Computed values

* Ag1 Ba1 Ir1 Ni1 (R3m): PBEsol V/N 21.9 Å³ per atom
* As4 B1 In4 P1 (Imm2): HISS V/N 24.1 Å³ per atom
* Mo1 Ni1 Si2 (P4/nmm): LDA V/N 12.6 Å³ per atom
* Ba1 Ge1 Ni1 Sn2 (I4mm): r2SCAN+rVV10 V/N 23.4 Å³ per atom
* Ge2 S1 Se3 Sn2 (R3m): MACE-MPA-0 (machine-learned potential) V/N 25.1 Å³ per atom
* BaSrPt2Ga2 (P-3m1): HSE06 V/N 25.7 Å³ per atom
* Mg2 S1 Te6 Zn5 (R3m): LDA V/N 27.0 Å³ per atom
* Ba4 Ge1 O8 Si1 (Pmn2_1), at 16 GPa: MS1 V/N 14.3 Å³ per atom
* Ti3VAl2C2 (P3m1): HSE06 V/N 13.1 Å³ per atom
* Cd1 Te2 Zn1 (R3m): LDA V/N 30.7 Å³ per atom
* lanthanum tantalate (I4_1/amd): r2SCAN+D3(BJ) V/N 16.4 Å³ per atom [experiment: LaTaO4 (Cmc21): volume = 13.63 Å³/atom (diffraction)]
* KNa2TlBrCl3 (Pm), -3% biaxial strain in the (001) plane: CAM-B3LYP V/N 27.7 Å³ per atom
* BiNO2F6 (Cmmm), at 1.5 GPa: rVV10 V/N 13.4 Å³ per atom
* C2 Hf2 Nb1 (R-3m): PBEsol V/N 13.9 Å³ per atom
* Pb4SnSTe4 (R-3m), +2% biaxial strain in the (10-10) plane: optB88-vdW V/N 33.6 Å³ per atom
* wurtzite boron phosphide, -1.6% uniaxial strain along [0001]: r2SCAN V/N 11.5 Å³ per atom [experiment: unstrained BP (F-43m): volume = 11.68 Å³/atom (diffraction)]